DFT results

According to PBEsol, chalcopyrite CuBS₂ (ε = +4.5% along [001], all other strain components zero) has a theoretical energy gap of 1.9 eV. Experiment gives unstrained CuBS2 (I-42d) a band gap of 3.61 eV (powder, UV-Vis diffuse reflectance). According to PBEsol, SnGe₄C [#119] (-0.75% (001) biaxial strain) has a volume of 20 Å3/atom. According to HSE06+D3, BCl₃ [#176] (at p = 1 GPa) has a lattice parameter a of 5.990 angstrom, a c-axis length of 6.411 angstrom, a crystallographic density Dx of 1.953 g/cm³, a ⟨dNN⟩ of 1.730 angstrom, a distance from boron to the closest atom in its first coordination shell of 1.730 angstrom and a maximum first-shell bond length around boron of 1.730 angstrom. Experiment gives BCl3 (BCl3 type, P63/m) at ambient pressure a = 6.14, c = 6.603 Å (90 K). Experiment gives BCl3 (hexagonal, P63) at ambient pressure a density of 1.8 g/cm³ (calculated from unit cell). At the PBEsol level, WNi₄ [#166] shows a C33 of 417.4 GPa, a C44 of 88.57 GPa, a maximum atom-resolved spin moment of 0.571 μB, a Poisson's ratio (Voigt–Reuss–Hill average) of 0.412, a longitudinal wave velocity of the polycrystalline aggregate of 4.941 km s⁻¹ and a polycrystalline transverse sound velocity of 1.912 km s⁻¹. According to r2SCAN, CaGaH₅ [#4] (+3% (001) biaxial strain, out-of-plane dimension fixed) (remark: without LO-TO splitting) has a highest phonon wavenumber at q = 0 (without LO–TO splitting) of 1943 1/cm. According to HSE06, SrO₃ [#41] (at p = 10 GPa) has a theoretical min. direct gap of 4.674 eV. At the PET-OMAD-S (machine-learned potential) level, Rb₂AlH₅ [#123] shows a polycrystalline shear modulus in the Voigt-Reuss-Hill approximation of 16.03 GPa, a Hill Young's modulus EH of 37.26 GPa, a C11 of 40.64 GPa, a C12 of 0.48 GPa, a C13 of 8.41 GPa and a C33 of 53.56 GPa. According to PBEsol+SOC, K₃MgCoBiO₆ [#5] has a N(E) within ~0.4 eV of EF of 0.282 states/eV per atom, a maximum atom-resolved spin moment of 2.579 μB and a maximum magnitude of the site-projected orbital moment of 0.254 μB. At the HSE06+D3 level, GaCl2I [C2/m] (at 4.5 GPa) shows a theoretical energy gap of 4.1 eV. According to LDA, NaCa₂PO [#123] (remark: without LO-TO splitting) has a highest phonon wavenumber at q = 0 (without LO–TO splitting) of 515 1/cm. At the r2SCAN level, MgGeF₆ [#225] (cell parameters taken from MgTiF₆) shows a total (electronic + ionic) dielectric constant of 5. At the HISS+SOC level, RbKInF₅ [#47] shows a theoretical min. direct gap of 7.899 eV. At the PBEsol level, CaHf₂Ir₂ [#139] (cell parameters taken from CaNb₂Ir₂) shows a ρ0 × λ (∥ c) of 11.20 10⁻¹⁶ Ω m². According to PBEsol, TeSe₃O [#1] (+1% (010) biaxial strain) has a strain energy Es of 0.393 meV atom⁻¹ and a mean in-plane stress σ∥ (positive = tensile) of 0.262 GPa. According to mBEEF, Zr₂MoRh [#123] has a N(E) within ~0.2 eV of EF of 0.850 states/eV per atom and a mean Fermi velocity ⟨vF⟩ of 3.305 10⁵ m/s. At the PBEsol level, Bi₃SbIn₄O₁₂ [#6] shows a polycrystalline transverse sound velocity of 2.542 km s⁻¹ and a Debye temperature derived from elastic moduli of 355.6 K. According to r2SCAN, BeAl₂TeSe₃ [#1] has a highest zone-center phonon frequency of the computed cell of 479.4 1/cm and a mixing energy relative to BeAl₂Te₄ and BeAl₂Se₄ in the I-4 structure of 17.78 meV atom⁻¹. According to MACE-MPA-0+D3(BJ) (machine-learned potential), Ca₂AgO₆I [#146] has a formation enthalpy of -1.8 eV per atom. According to PBEsol, Ga₂AlNP₂ [#44] has a bulk elastic modulus of 107 GPa. According to HSE06+D3(BJ), ZrTaSnTe₆ [#156] has a theoretical energy gap of 0.0 eV. According to r2SCAN, NbAu3 [P4/nmm] (on the lattice of VAu3) (remark: without LO-TO splitting) has a highest phonon wavenumber at q = 0 (without LO–TO splitting) of 238 1/cm. At the LDA level, TaH [#66] shows a formation enthalpy of -0.4 eV per atom. According to MACE-MPA-0 (machine-learned potential), TiCuAu [#107] has a C44 of 69.32 GPa and a Poisson's ratio (Voigt–Reuss–Hill average) of 0.349. According to r2SCAN, ScAlN2 [Amm2] (remark: without LO-TO splitting) has a highest phonon wavenumber at q = 0 (without LO–TO splitting) of 754 1/cm. According to HSE06, PtLi2Cu4 [I4/mmm] has a theoretical energy gap of 0.0 eV. According to r2SCAN, In2ZnGeN4 [Pm] (on the lattice of In2ZnSnN4) has a ⟨dNN⟩ of 1.997 angstrom and a mean distance d_avg of the 4 nearest atoms from the Ge site of 1.966 angstrom. According to r2SCAN, GaAl₂As₃ [#119] has a crystallographic density Dx of 4.223 g/cm³, a ⟨dNN⟩ of 2.455 angstrom, a lattice parameter a of 4.016 angstrom, a c-axis length of 16.99 angstrom and a mean distance d_avg of the 4 nearest atoms from the As site of 2.457 angstrom. According to PBEsol, LiHfIrSn [#216] has a theoretical min. direct gap of 2.223 eV. At the PBEsol level, Pb₂HgSSe₂ [#156] shows a directional harmonic mean hole mass ⟨1/mh*⟩⁻¹ of 0.583 m₀. According to HSE06, InGa3P2Bi2 [Amm2] has a theoretical energy gap of 0.0 eV. According to PET-OMat-S (machine-learned potential), HfPd₂Au [#139] (remark: without LO-TO splitting) has a highest phonon wavenumber at q = 0 (without LO–TO splitting) of 171 1/cm. At the PBEsol level, NaIn₃P₂Te₂ [#115] (cell parameters taken from AgIn₃P₂Te₂) (remark: without LO-TO splitting) shows a highest phonon wavenumber at q = 0 (without LO–TO splitting) of 327 1/cm.